Computed values

## AgH3NBr (P2_1/m, no. 11)
PET-OMat-S (machine-learned potential) results
volume: 15.8 Å³ per atom
measured: volume 13.75 Å³/atom (100 K, diffraction)

## Pd4BiAs3 (Imm2, no. 44)
PET-MAD-S 1.6 (machine-learned potential) results
polycrystalline shear modulus in the Voigt-Reuss-Hill approximation: 23.84 GPa
VRH Young's modulus: 66.69 GPa
polycrystalline Poisson's ratio ν (Hill average): 0.399
polycrystalline longitudinal sound velocity: 3.824 km/s
transverse wave speed c_T in a polycrystalline solid: 1.569 km/s
θ_D from the mean sound velocity: 200.2 K

## Fe3Co4Ge2(0001) (P-3m1, no. 164), 22.1 Å thick film
r2SCAN results
average nearest-neighbor distance ⟨d_NN⟩: 2.414 Å
vertical distance between the film's topmost and bottommost nuclei: 21.22 Å
minimum nearest-neighbour distance: 2.332 Å

## Pt3Cu (Cmmm), neutral Pt vacancy (next to 4 Cu and 8 Pt), 32-atom cell
PBEsol results
density of electronic states g(E) within roughly 0.4 eV on either side of the Fermi level: 0.990 states/eV per atom

## Au5Cu3 (Cmmm, no. 65), Cd replacing Au (site 1 of 3), 1 in every 20 substituted
HSE06 results
density of electronic states g(E) within roughly 0.4 eV on either side of the Fermi level: 0.223 states/eV per atom

## δ-Pd2Al3 (P-3m1)
r²SCAN-L results
density of electronic states g(E) within roughly 0.4 eV on either side of the Fermi level: 0.237 states/eV per atom

## LaCoNi (P-6m2, no. 187), neutral interstitial H atom, 24-atom supercell, referenced to the pure elements
MACE-MPA-0 (machine-learned potential) results
defect formation energy: -0.53 eV

## RhPd5 (Cmmm)
HSE06 results
theoretical E_g: 0.00 eV

## Mg14AgIn (P4/mmm, no. 123)
r²SCAN+SOC results
density of electronic states g(E) within roughly 0.4 eV on either side of the Fermi level: 0.392 states/eV per atom

## Ge2TeSSe2 (P2_1, no. 4)
HSE06+D3(BJ) results
theoretical E_g: 1.54 eV

## Sr2Fe2OSe2F2 (I4/mmm, no. 139)
r2SCAN results
volume: 17.3 Å³ per atom

## RbKAlF5 (Pmmm, no. 47), O replacing F (2-fold site), 1 in every 20 substituted
PBEsol results
theoretical largest E_g near the Fermi energy: 5.187 eV
theoretical E_gap (HOMO-LUMO): 0.362 eV